Simulation summary

[PBE+D3] GaAl2As3 in Imm2: atomic volume = 23 Å³ per atom
[WC] Na2TaNbO6 in R3: atomic volume = 12 Å³ per atom
[PET-OMAD-S (machine-learned potential)] defect chalcopyrite cadmium indium selenide: atomic volume = 28 Å³ per atom
[DFT-PBE] MgZn3S3Te in Amm2: atomic volume = 23 Å³ per atom
[DFT-PBE] zinc-blende SiGe: atomic volume = 22 Å³ per atom
[DFT-PBE] Sb2NbAsO10 in Amm2: atomic volume = 16 Å³ per atom
[PET-OMAD-S (machine-learned potential)] Nb2Cd3P4 in P-43m: atomic volume = 21 Å³ per atom
[PET-MAD-S 1.6 (machine-learned potential)] Al8C3Si2Ge in Cm: atomic volume = 16 Å³ per atom
[PET-OMAD-S (machine-learned potential)] WMo in P21/m: atomic volume = 16 Å³ per atom
[DFT-r2SCAN] YInZn2Si2N6 in P1: atomic volume = 12 Å³ per atom
[DFT-r2SCAN] TaNbC in P31m: atomic volume = 14 Å³ per atom
[DFT-r2SCAN] PdCoNi5AgIn4 in Pmm2 (remark: doubtful): atomic volume = 17 Å³ per atom
[SevenNet-l3i5 (machine-learned potential)] AuCuSn8 in C222: atomic volume = 25 Å³ per atom
[LAK] ScInN2 in P4/mmm: atomic volume = 12 Å³ per atom
[MACE-MPA-0 (machine-learned potential)] Sc2InAl3N6 in P3m1: atomic volume = 13 Å³ per atom
[SevenNet-0 (machine-learned potential)] zirconium titanate in I41/a: atomic volume = 11 Å³ per atom
[MACE-MPA-0+D3(BJ) (machine-learned potential)] zirconium disulfide in Pca21: atomic volume = 19 Å³ per atom
[WC] ZnHfO3 in R3c: atomic volume = 12 Å³ per atom
[MACE-MPA-0 (machine-learned potential)] Mn2Fe3 in Fmmm: atomic volume = 11 Å³ per atom
[DFT (LDA)] Cu3VSeS3 in R3m: atomic volume = 19 Å³ per atom
[PET-OMat-S (machine-learned potential)] alpha-gadolinium: atomic volume = 33 Å³ per atom; vs experiment: volume = 33.05 Å³/atom (106 K, diffraction)
[DFT-PBEsol] YCo4Ni in Cmmm: atomic volume = 13 Å³ per atom
[DFT (LDA)] Ta2NbC3 in P-3m1: atomic volume = 11 Å³ per atom
[PET-OMat-S (machine-learned potential)] Cd5S3SeTe in R3m: atomic volume = 29 Å³ per atom